Computed values

Si2 Ta1 in Pnma, no. 62 was studied in MS0, where its atomic volume equals 15.1 Å³ per atom. In the lab, Si2 Ta1 (P6422) shows a volume of 14.47 Å³/atom (diffraction).